Ga2TeSe (space group P3m1) was studied in HSE06@PBE, where its theoretical minimum direct energy gap equals 0.774 eV. Measurements on GaTe0.5Se0.5 (alloy, monoclinic, C2/m) find a band gap of 1.8 eV (nanostructure, photoluminescence).
Within HSE06@PBE, the scheelite-type SrWO4 (001) surface (thickness t = 11.8 Å) is found to have a theoretical minimum direct energy gap of 6.187 eV.
A sheet of Hf2ZrS6 (space group P-31m) (4 layers) was studied in PBE+D3(BJ), where its theoretical minimum direct energy gap equals 1.469 eV.
the ordered In0.5Al0.5N (11-20) surface (space group P3m1, trigonal) (thickness t = 5.0 Å) was studied in PBEsol, where its theoretical minimum direct energy gap equals 0.739 eV. In experiments on In0.5Al0.5N (alloy, wurtzite, P63mc), the optical gap is 2.56 eV (film, sputtered on sapphire, degenerate n-type 10^20-10^21 cm-3, Burstein-Moss shifted).
brookite TiO2 (space group Pbca, orthorhombic) was studied in HSE06, where its theoretical minimum direct energy gap equals 3.895 eV. In experiments on it, the band gap is 3.2 eV (brookite, direct).
Within r2SCAN+rVV10, BiSbS3 (space group C2/m, monoclinic) is found to have a theoretical minimum direct energy gap of 0.796 eV.
the wurtzite GaSb (10-10) surface (space group P6_3mc, hexagonal) (thickness t = 7.5 Å) was studied in WC, where its theoretical minimum direct energy gap equals 0.686 eV. Experiment gives GaSb (P63mc) a band gap of 0.84 eV (nanostructure, monochromated valence EELS onset).
A (11-20) slab of ordered Ga0.5Al0.5As (slab thickness ca. 8 Å, Miller indices {110} referred to the underlying cubic lattice) was studied in HSE06@PBE, where its theoretical minimum direct energy gap equals 2.150 eV.